Compound	Symmetry	Case	Method	V/N [Å³/atom]	measured
FePt2Ni3	Pmmm, #47	under 4 GPa	PBEsol	12.0	-
Sc2MnNi	P4/mmm, #123	-	PBEsol	15.5	-
BaCaMg4Bi4	Cmmm, #65	-	PBEsol	30.3	-
L12 ZrIr3	Pm-3m	at 2 GPa	PET-OMAD-S (machine-learned potential)	15.1	ZrIr3 (Pm-3m) at ambient pressure: volume = 15.33 Å³/atom (diffraction)
Cs2CdTe2	Ibam, #72	-	r2SCAN	46.5	-
MoNiAg2Al6	Amm2, #38	uniaxial [100] strain of -2%	PET-MAD-S 1.6 (machine-learned potential)	14.9	-
Ta2Ag9Ni	P4/mmm, #123	-	PBEsol	16.5	-
Cu4In3Sb	Cmmm, #65	-	r2SCAN	19.3	-
CdHg3Mg4S2Se6	Cm, #8	uniaxial [010] strain of +2%	HSE06	27.1	-
Na2SiMoN4	I-4, #82	(001) biaxial strain, ε = +3%	HSE06	13.9	-
KSnSb	P6_3mc, #186	-	LDA	33.8	volume = 35.89 Å³/atom (diffraction)
LiC2Se2	C2/m, #12	-	LDA	18.8	-
GaSCl	Amm2, #38	-	r²SCAN+D3(BJ)	26.0	-
CsInCuSe2	Cmme, #67	-	r²SCAN+SOC	31.1	-
C10H4Cl5NO2S	P-1, #2	uniaxial [001] strain of -3%	r²SCAN+D3(BJ)	15.0	unstrained C10H4Cl5NO2S (P-1): volume = 15.86 Å³/atom (294 K, diffraction)
C16H12N8O2	P-1, #2	-	r²SCAN+D3(BJ)	9.5	-
Ga2Al2PAs3	P3m1, #156	uniaxial [0001] strain of -1%	PBEsol	22.0	-
Zr8Rh	I4/mmm, #139	-	MACE-MPA-0 (machine-learned potential)	21.9	-
LaLuO3	Pnma, #62	-	HSE06	14.7	-
W3Se4Te2	Cm	at 4.5 GPa	rev-vdW-DF2	20.6	-
LiZrIrSi	F-43m, #216	-	TPSS	14.8	-
Rh4PdNi	Amm2, #38	-	PBEsol	13.3	-
A15 V3Sn	Pm-3n	-3.6% uniaxial strain along [111]	PBEsol	14.6	unstrained V3Sn (Pm-3n): volume = 15.35 Å³/atom (diffraction)
NiIr5	Cmmm, #65	(001) biaxial strain, ε = +2%	r2SCAN	14.1	-